DFT results

r2SCAN predicts that In$_{4}$Sb$_{3}$Se (Pmm2, #25) has a N(E) within ~0.2 eV of E$_{F}$ of 0.426 states/eV per atom.
PBEsol predicts that Ba$_{3}$SrNb$_{2}$O$_{9}$ (P$\bar{3}$m1, #164) has a formation energy of -2.99 eV per atom.
PBEsol predicts that ordered Hf$_{0.5}$Zr$_{0.5}$O$_{2}$ (Pmmn, #59) has a first-shell Hf bond distance (max.) of 2.065 Å.
LDA gives RuPtNi$_{2}$Ge$_{2}$ (P4mm, #99) (remark: doubtful: it includes the strain energy of another functional's geometry) a formation energy of -0.29 eV per atom.
r2SCAN gives rock-salt caesium fluoride (Fm$\bar{3}$m, #225) (+1.6% uniaxial deformation along [001], cell otherwise fixed) an avg. NN distance r$_{NN}$ of 3.007 Å, a minimum first-shell coordination distance d$_{min}$ of F of 3.007 Å and a first-shell F bond distance (max.) of 3.055 Å.
HSE06 gives LaPtPdAu (Pmmm) a theoretical bandgap energy of 0.00 eV.
r2SCAN gives CaZrPt$_{2}$Sn (I$\bar{4}$m2, #119) (remark: without LO-TO splitting) an ω$_{max}$(Γ) of 215 cm⁻¹.
r2SCAN predicts that Mg$_{2}$AlSi (Amm2, #38) has a crystallographic density D$_{x}$ of 2.161 g cm⁻³, an avg. NN distance r$_{NN}$ of 2.618 Å, a lattice parameter along the a axis of 3.959 Å, a b lattice parameter of 4.144 Å, a cell length c of 9.713 Å and a ⟨d⟩ from the Al site to its 9 NNs of 2.816 Å.
HSE06+D3(BJ) predicts that Hf2PtSe3Te3 (Cm) has a theoretical E$_{g}$^dir of 0.833 eV.
HSE06 gives Al$_{2}$SnSe (I$\bar{4}$2d, #122) a theoretical E$_{g}$^dir of 1.615 eV.
LAK predicts that CrB-type strontium monosilicide (Cmcm, #63) has a N(E) within ~0.2 eV of E$_{F}$ of 0.260 states/eV per atom.
HSE06 gives SrIrGa$_{3}$ (I4mm, #107) a V/N of 20.6 Å³/atom.
HSE06 gives trilithium vanadate (C2/m, #12) a ⟨d⟩ from the V site to its 6 NNs of 1.874 Å.
r2SCAN predicts that silicon(IV) oxide (C222$_{1}$, #20) (P = 4 GPa) has a lattice parameter along the a axis of 4.611 Å, a b lattice parameter of 8.611 Å, a cell length c of 7.816 Å, a crystallographic density D$_{x}$ of 2.572 g cm⁻³, an avg. NN distance r$_{NN}$ of 1.602 Å and a minimum first-shell coordination distance d$_{min}$ of O of 1.595 Å. In the lab, SiO2 (C2221) shows a = 5.034, b = 8.755, c = 8.212 Å (diffraction, on the paper's own axes). In the lab, SiO2 (α-tridymite, C2221) at ambient pressure shows a density of 2.26 g/cm³.
HSE06 predicts that KNaLi$_{2}$Be$_{4}$P$_{4}$ (C2/m, #12) has a theoretical bandgap energy of 1.92 eV.
r2SCAN gives Y$_{3}$Cd$_{2}$Ag (P4/mmm, #123) a V/N of 25.3 Å³/atom.
MACE-MPA-0 (machine-learned potential) gives Ag$_{2}$Ni$_{3}$Sn$_{2}$ (R$\bar{3}$m, #166) a Hill shear modulus of 29.38 GPa, an E$_{VRH}$ of 80.14 GPa, a C$_{11}$ of 175.5 GPa, a C$_{12}$ of 110.9 GPa, a C$_{13}$ of 53.12 GPa and a C$_{33}$ of 129.6 GPa.
HSE06 gives LaPtO$_{4}$ (P$\bar{1}$, #2) (lattice fixed to that of LaNiO$_{4}$) (remark: doubtful: the run may have ended in a false, metastable or unconverged electronic or spin state) a N(E) within ~0.2 eV of E$_{F}$ of 0.317 states/eV per atom.
SOGGA gives Pd2CuAl3 (P4/mmm) a formation energy of -0.68 eV per atom.
r2SCAN+D3(BJ) gives Ge$_{3}$S$_{2}$Se$_{4}$ (P3m1, #156) (remark: without LO-TO splitting) an ω$_{max}$(Γ) of 368 cm⁻¹.
HSE06 gives Cd$_{2}$ZnSTe$_{2}$ (Cm, #8) a theoretical bandgap energy of 1.59 eV.
HSE06 predicts that CaZnGeSe$_{4}$ (I$\bar{4}$, #82) has a theoretical E$_{g}$^dir of 2.879 eV.
PET-MAD-S 1.6 (machine-learned potential) predicts that Ag$_{2}$CdSiSe$_{2}$Te$_{2}$ (Fmm2, #42) has a V/N of 28.6 Å³/atom.
HSE06 predicts that SnGe$_{4}$Pb$_{7}$ (P3m1, #156) has a N(E) within ~0.4 eV of E$_{F}$ of 0.472 states/eV per atom.
r2SCAN gives NiAs-type magnesium selenide (-0.75% equibiaxial strain in (0001)) (remark: without LO-TO splitting) an ω$_{max}$(Γ) of 376 cm⁻¹.
r2SCAN gives NbNiAs (P$\bar{6}$2m, #189) (lattice fixed to that of MoNiAs) an avg. NN distance r$_{NN}$ of 2.383 Å and a ⟨d⟩ from the Nb site to its 15 NNs of 2.850 Å.
PBEsol gives SrPb3S4 (Cmmm) (remark: doubtful) a static dielectric constant ε$_{0}$ of 82.1.
PET-OMat-S (machine-learned potential) gives Ta$_{3}$In (P4/mmm, #123) a C$_{44}$ of 88.98 GPa, a polycrystalline Poisson's ratio ν (Hill average) of 0.337, a speed of sound (longitudinal, polycrystalline) of 3.942 km s⁻¹, a speed of sound (shear waves, polycrystal) of 1.955 km s⁻¹ and a Θ$_{D}$ (elastic) of 244.6 K.
HSE06 gives 2H-vanadium(IV) selenide a theoretical bandgap energy of 0.64 eV.
LDA predicts that BaZnPt$_{2}$O$_{6}$ (Amm2, #38) (remark: doubtful: it includes the strain energy of another functional's geometry) has a formation energy of -1.45 eV per atom.
r2SCAN gives NaGdSe$_{2}$ (R$\bar{3}$m, #166) (-1.6% equibiaxial strain in (0001)) a largest local magnetic moment (spin contribution) of 7.019 Bohr magnetons, a strain energy E$_{s}$ of 4.268 meV per atom and a half-trace of the in-plane stress tensor (compression negative) of -1.673 GPa.
vdW-DF2 gives antiperovskite Sr$_{3}$PbO (+1% equibiaxial strain in (110)) (remark: without LO-TO splitting) an ω$_{max}$(Γ) of 224 cm⁻¹.